{"compound": "hexagonal CrSi₂", "system": "+1% [0001] uniaxial strain, lateral dimensions fixed", "method": "PBEsol", "wavenumber of the lowest-lying optical phonon at the Brillouin zone centre (negative if imaginary) [cm-1]": 204.2}
{"compound": "BaAg2SnSe4", "space_group": "I-42m", "method": "mBEEF", "volume [Å³/atom]": 29.3, "measured": "BaAg2SnSe4 (I222): volume 27.81 Å³/atom (298 K, diffraction)"}
{"compound": "HfHgS₂", "space_group": "R3̄m, No. 166", "method": "PBEsol", "volume [Å³/atom]": 23.6}
{"compound": "Cs₂SI₂Br₄", "space_group": "I4/mmm, No. 139", "method": "DD-r²SCANH", "calculated VBM–CBM gap [eV]": 2.54}
{"compound": "AgCuHgSnTe₄", "space_group": "I4̄, No. 82", "system": "[100] axis strained uniaxially by +1.5%", "method": "BEEF-vdW", "calculated VBM–CBM gap [eV]": 0.00}
{"compound": "TiVPtS₆", "space_group": "Cm, No. 8", "system": "(010) biaxial strain, ε = -2%", "method": "LDA", "maximum atom-resolved spin moment [μ_B]": 0.836, "strain energy per atom [meV/atom]": 5.421, "⟨σ_∥⟩ (tension positive) [GPa]": -2.687}
{"compound": "Pd₂BiTe", "space_group": "P6̄m2, No. 187", "method": "rVV10", "density of states N(E) averaged over approximately E_F ± 0.2 eV [states/eV per atom]": 0.546, "Fermi velocity averaged over the Fermi surface [10⁵ m/s]": 5.550}
{"compound": "AgCu₈", "space_group": "I4/mmm, No. 139", "method": "PET-OMat-S (machine-learned potential)", "bulk modulus B [GPa]": 134}